wulfenite (MoPbO4) by HSE => computed least direct gap 3.88 eV, computed band gap with spin-orbit coupling 3.59 eV
Ba5Bi2O2 (Ima2) by HSE => computed least direct gap 1.56 eV
spinel In5CuS8 by HSEsol => computed least direct gap 1.28 eV, density 4.95 g/cm³, energy above competing phases -7 meV/atom; vs experimental value: Cu0.5In2.5S4 (alloy, spinel, Fd-3m): density = 4.85 g/cm³ (X-ray density); In5CuS8 (alloy, Fd-3m): smallest direct gap = 1.62 eV (300 K, photoresponse edge of a surface barrier)
PbGa2MgAs4 (I-42m, no. 121) by HSE => computed least direct gap 0.72 eV
La2Ti2O7 (Cmc21) by HSE => computed least direct gap 4.54 eV; vs experimental value: La2Ti2O7 (monoclinic perovskite, P21): band gap = 3.8 eV
AlCrO3 (C2/c) by r2SCAN+U => computed least direct gap 2.88 eV
GaSc3S6 (R3, no. 146) by HSE => computed least direct gap 2.62 eV
Ag2SiTe2Se (Cmc21, no. 36) by r²SCAN => computed least direct gap 0.98 eV
Ga4Sr3O9 (P-1, no. 2) by r2SCAN0 => computed least direct gap 5.84 eV, density 4.76 g/cm³, energy above competing phases -9 meV/atom
NbInBa4O8 (Cmmm, no. 65) by HSE => computed least direct gap 4.80 eV, density 6.39 g/cm³, energy above competing phases -36 meV/atom
Pb2TeO5 (C2/c, no. 15) by HSE => computed least direct gap 3.76 eV, density 8.63 g/cm³, energy above competing phases -25 meV/atom; vs experimental value: density = 8.806 g/cm³ (ottoite, calculated from X-ray cell)
TiMgHo2O6 (P21/c, no. 14) by HSE (remark: 4f levels left out) => computed least direct gap 5.14 eV, computed band gap with spin-orbit coupling 4.97 eV
ringwoodite (Mg2SiO4) by HSE => computed least direct gap 7.00 eV; vs experimental value: Mg2SiO4 (forsterite, Pnma): band gap = 8.8 eV
Cu3PS4 (Pmn21, no. 31) by HSE => computed least direct gap 2.38 eV
VTlO3 (Pbcm, no. 57) by HSE => computed least direct gap 4.44 eV, density 5.73 g/cm³, energy above competing phases -6 meV/atom; vs experimental value: density = 6.09 g/cm³ (290 K)
n = 2 Ruddlesden–Popper Ti2Sr3O7 by PBE0 => computed least direct gap 4.50 eV, computed band gap with spin-orbit coupling 4.22 eV, density 5.09 g/cm³, energy above competing phases -2 meV/atom; vs experimental value: band gap = 3.44 eV (powder, 295 K, diffuse reflectance)
PtCs2C2 (P-3m1, no. 164) by HSE => computed least direct gap 2.03 eV, density 5.45 g/cm³, energy above competing phases -6 meV/atom
CdHg2S3 (Cc, no. 9) by r²SCAN => computed least direct gap 0.35 eV
Cu2SiS3 (Cmc21) by B3LYP => computed least direct gap 2.92 eV, density 3.70 g/cm³, energy above competing phases -17 meV/atom; vs experimental value: density = 3.81 g/cm³ (high-temperature form); Cu2SiS3 (Cc): band gap = 2.56 eV (powder)
AlSe (P63/mmc, no. 194) by HSE => computed least direct gap 2.88 eV
AlCuCa2Se4 (I-42m, no. 121) by HSE => computed least direct gap 2.58 eV, computed band gap with spin-orbit coupling 2.36 eV
Rb2LiNbSe4 (Fddd) by HSE => computed least direct gap 2.63 eV
CrDy3O6 (R-3, no. 148) by HSE (remark: 4f levels left out) => computed least direct gap 5.03 eV
Y4MnS7 (Cm) by HSE => computed least direct gap 2.03 eV